At the PBE level, hcp Tc [P6$_{3}$/mmc] shows a longitudinal wave velocity v$_{l}$ of 6.52 km s⁻¹, a transverse acoustic velocity of 3.46 km s⁻¹ and a Debye temperature T$_{D}$ of 472 K. Experimentally, it has a longitudinal speed of sound of 6220 m/s (hcp, polycrystal, 298 K), a transverse speed of sound of 3270 m/s (hcp, polycrystal, 298 K) and a Debye temperature of 454 K (compiled low-temperature limit).

At the r²SCAN+D3 level, Yb$_{2}$Ti$_{2}$O$_{7}$ (ytterbium titanium oxide) [Fd$\bar{3}$m] shows a formation energy from the elements of -3.48 eV/atom.

According to revTPSS, rock-salt RbI has an incompressibility of 9 GPa. In experiments on RbI (Fm-3m), the bulk modulus is 10.8 GPa (298 K, compressibility).

At the HSE06 level, Cs$_{2}$AgBiCl$_{6}$ double perovskite [Fm$\bar{3}$m] shows a theoretical VBM–CBM gap of 2.92 eV. In experiments on it, the band gap is 2.77 eV (cubic double perovskite, powder, optical absorption).

At the HSEsol level, KB$_{3}$O$_{5}$ [P2$_{1}$/c] shows a formation energy from the elements of -2.57 eV/atom. In experiments on K2B6O10 (phase not stated), the formation enthalpy is -1107.4 kcal/mol (polycrystal, 298 K, solution calorimetry).

At the PBEsol level, cubic Laves phase GdRh$_{2}$ shows a unit-cell parameter a of 7.460 Å. In the lab, it shows a = 7.47 Å (MgCu2 type, Rh-rich sample).

At the r²SCAN+D4 level, vacancy-ordered double perovskite Rb$_{2}$SnBr$_{6}$ shows a mean atomic volume of 33.8 A^3/atom.

According to r²SCAN+D3, Ag$_{2}$PdO$_{2}$ (silver palladium oxide) [Immm] has a formation energy from the elements of -0.32 eV/atom.

According to r²SCAN+rVV10, cubic GaMo$_{4}$S$_{8}$ has a unit-cell parameter a of 9.749 Å. When GaMo4S8 (F-43m) is measured, a = 9.73 Å (single crystal, X-ray diffraction).

According to PBE, KInSe$_{2}$ (potassium indium selenide) [C2/c] has a mean atomic volume of 33.4 A^3/atom. In the lab, it shows a volume of 31.17 Å³/atom (diffraction).

At the r²SCAN+rVV10, corrected for spin-orbit coupling level, YAuGe (yttrium gold germanide) [P6$_{3}$mc] shows a formation energy from the elements of -0.95 eV/atom.

At the PBEsol level, rock-salt RbF [Fm-3m] shows a C$_{33}$ of 59.9 GPa, a C$_{44}$ of 10.5 GPa and a C$_{66}$ of 10.5 GPa. In the lab, it shows a C44 of 9.1 GPa (rock salt, single crystal).

According to PBE+D3, EuZn$_{2}$P$_{2}$ (europium zinc phosphide) [P$\bar{3}$m1] has a mean atomic volume of 18.9 A^3/atom.

According to rVV10, ErBiW$_{2}$O$_{9}$ (erbium bismuth tungsten oxide) [Pnma] has a mean atomic volume of 14.0 A^3/atom. When ErBiW2O9 (Pnma) is measured, the volume is 13.79 Å³/atom (293 K, diffraction).

At the vdW-DF2 level, LaTi2Al20 [Fd-3m] shows a longitudinal wave velocity v$_{l}$ of 6.68 km s⁻¹, a transverse acoustic velocity of 4.09 km s⁻¹ and a Debye temperature T$_{D}$ of 512 K.

According to HISS, NaIn(TeO$_{3}$)$_{2}$ [Pbca] (at the r²SCAN equilibrium geometry) has a theoretical minimum direct energy gap of 4.96 eV.